Formula, Space group, Case, experiment, Theory, Result
chalcopyrite ZnGeP2, I-42d, (001) surface, -, r2SCAN+rVV10, surface energy γ 1.15 J m-2
trigonal RhMgNaH6, P-31c, -, -, r2SCAN, formation energy from the elements -0.35 eV/atom
FeNi7, P4/mmm, "double counting: fixed, bands: r2scan, kelvin: 600", -, "r2SCAN+DMFT at 600 K with a fixed double counting, paramagnetic", calculated paramagnetic-phase band gap from dynamical mean-field theory 0.0 eV; largest long-lived local moment along one axis in paramagnetic DMFT 2.40 Bohr magnetons; maximum root-mean-square z component of the instantaneous local moment in DMFT 2.68 Bohr magnetons
Cu2InBS4, I-4, -, -, r2SCAN, V/N 17.5 Å³/atom
orthorhombic Ni5Cs6F16, Cmce, -, -, r2SCAN+U, volumetric mass density 4.80 g/cm³; energy relative to competing phases 3 meV/atom
monoclinic WTiCa2O6, P21/c, -, -, r2SCAN+U, formation energy from the elements -3.03 eV/atom
monoclinic SnCdCu2TeSe3, Cm, -, -, r2SCAN+rVV10, magnetic moment 0.00 Bohr magnetons per atom
orthorhombic NiNb, Cmcm, -, "NiNb (phase not stated): formation enthalpy = -45.2 kJ/mol, or -0.234 eV/atom", r2SCAN, formation energy from the elements -0.12 eV/atom
orthorhombic Ag2SrSiS4(100) slab, I222, -, -, r2SCAN+rVV10, surface energy γ 0.50 J m-2
monoclinic Ca2Ba3Si2N6, C2/c, -, -, r2SCAN+rVV10, formation energy from the elements -1.29 eV/atom
palmierite-type Ba3P2O8, -, -, -, AFQMC on cohesion (against r2SCAN), AFQMC correction to E_coh -0.04 eV/atom
rock salt CrN, -, -, "formation enthalpy = -123 kJ/mol, or -0.637 eV/atom (298 K)", r2SCAN, formation energy from the elements -0.87 eV/atom
monoclinic V2Bi4O11, P21/c, -, -, r2SCAN+U, magnetic moment 0.00 Bohr magnetons per atom
orthorhombic InPd2Ba, Pmmn, -, -, r2SCAN, formation energy from the elements -0.70 eV/atom
Fe5Ir3, Cmmm, (110) surface, -, r2SCAN, surface energy γ 2.66 J m-2
half-Heusler PdScSb, -, -, -, r2SCAN+rVV10, magnetic moment 0.00 Bohr magnetons per atom
orthorhombic Ba2Sb2O7, Imma, -, -, r2SCAN+rVV10, modulus of rigidity (G) 77 GPa; Young's modulus E 196 GPa
cubic Cs2GeBr6, Fm-3m, -, -, r2SCAN+rVV10, magnetic moment 0.00 Bohr magnetons per atom
MnP-type PtGe, -, -, -, r2SCAN, modulus of rigidity (G) 63 GPa; Young's modulus E 167 GPa
MnVO4, Imma, -, -, r2SCAN+U, magnetic moment 0.00 Bohr magnetons per atom
scheelite-type ZrSiO4, -, -, -, AFQMC on cohesion (with the RPA's size correction), auxiliary-field QMC cohesive energy E_coh 7.04 eV/atom; proportion of the cohesion energy arising from correlation effects 31 %
rhombohedral Hf2Y2N3, R-3m, -, -, r2SCAN, cohesive energy E_c 6.72 eV/atom; N(E_F) 0.322 per eV per atom
orthorhombic MgLi2H4, Cmmm, -, -, r2SCAN, V/N 10.1 Å³/atom
Ca5Al2Si3O14, C2/c, -, -, r2SCAN, volumetric mass density 3.74 g/cm³; energy relative to competing phases 57 meV/atom; cohesive energy E_c 6.24 eV/atom
filled skutterudite Ru4CeAs12, -, -, -, r2SCAN, magnetic moment 0.00 Bohr magnetons per atom
BiNb2O6, C2/m, -, -, "PBEsol+DMFT at 600 K, paramagnetic", DMFT mass enhancement 1.45; γ_DMFT per f.u. 15.9 mJ/(mol K²); DMFT local moment μ_loc (instantaneous) 1.412 Bohr magnetons; DMFT persistent local moment 0.31 Bohr magnetons; calculated paramagnetic-phase band gap from dynamical mean-field theory 0.0 eV
α-SrSiO3, C2/c, -, -, HSE06, calculated band-gap energy 6.42 eV
zinc blende AlAs, -, -, "smallest direct gap = 2.9 eV (zinc blende, photoresponse of surface barrier contact)", G₀W₀@r2SCAN, "smallest vertical quasi-particle gap at the G₀W₀ level with an r²SCAN reference 3.16 eV; E_g,dir − E_g (G0W0 on r2SCAN) 0.71 eV"
h-InYO3, -, -, volume = 13.86 Å³/atom (diffraction), r2SCAN+rVV10, V/N 13.9 Å³/atom
trigonal Bi4GeTe7, P-3m1, -, density = 7.61 g/cm³ (hexagonal), r2SCAN+rVV10, volumetric mass density 7.44 g/cm³; energy relative to competing phases 11 meV/atom; cohesive energy E_c 2.87 eV/atom
monoclinic ZnAg2SiO4, Pc, -, volume = 12.98 Å³/atom (diffraction), r2SCAN+rVV10, V/N 12.8 Å³/atom
orthorhombic VInO3, Pnma, -, -, spin-polarised G₀W₀@HSE06 (with r2SCAN+U's spin-orbit coupling added), exchange splitting of the conduction band minimum from G0W0 on top of HSE06 including spin-orbit coupling 0.00 eV; HSE06+G0W0 band gap with spin-orbit coupling 2.21 eV; offset of the lowest unoccupied d level above the conduction band edge from HSE06-based G₀W₀ including spin-orbit coupling 1.05 eV